First-principles data

We ran HSE06 hybrid DFT on Al4As3P (space group I-42m) and found that its calculated bandgap energy is 2.01 eV.
When SrO (strontium oxide) (space group P2_1/c) is calculated with HSE06 hybrid DFT, the calculated bandgap energy is 4.00 eV. When SrO (NaCl type, Fm-3m) is measured, the band gap is 6.0 eV (approximate).
When BiIn2O3F3 (space group P2_1/c) is calculated with DD-RSH-CAM with spin-orbit coupling, the calculated bandgap energy is 4.59 eV.
When o-MgB12C2 is calculated with HSE06 hybrid DFT, the calculated bandgap energy is 2.93 eV.
When La3Y5Al8O24 (space group Pm) is calculated with HSE06 hybrid DFT, the calculated bandgap energy is 6.50 eV.
When Al2SiSe (space group I-42d) is calculated with HSE06 hybrid DFT, the calculated bandgap energy is 1.78 eV.
We ran HSE06 hybrid DFT on NaBaZnAlSe4 (space group P4/nbm) and found that its calculated bandgap energy is 3.05 eV.
When Ir9HgSn8Bi2 (space group P-3m1) is calculated with r2SCAN meta-GGA, the calculated bandgap energy is 0.00 eV.
We ran HSE06 hybrid DFT on Bi2Se2S (space group Pnma) and found that its calculated bandgap energy is 1.33 eV.
We ran HSE06 hybrid DFT on SiC2H3F3 (space group Pma2) and found that its calculated bandgap energy is 7.64 eV.
We ran HSE06 hybrid DFT on In18MoN20 (space group Pmn21) and found that its calculated bandgap energy is 0.97 eV.
When In8Ga24O47Te (space group P1) is calculated with HSE06 hybrid DFT, the calculated bandgap energy is 2.24 eV.
We ran r2SCAN meta-GGA on Rb2Ti2O5 (rubidium dititanate) (space group C2/m) and found that its calculated bandgap energy is 3.89 eV.
We ran HSE06 hybrid DFT on stannite CZTS and found that its calculated bandgap energy is 1.19 eV.
We ran HSE06 hybrid DFT on CaMgBiI (space group R-3m) and found that its calculated bandgap energy is 1.89 eV.
When Ca2CdAs2 (space group Cmc2_1) is calculated with HSE06 hybrid DFT, the calculated bandgap energy is 1.57 eV. Experiment gives it a band gap of 1.0 eV (UV/vis absorption).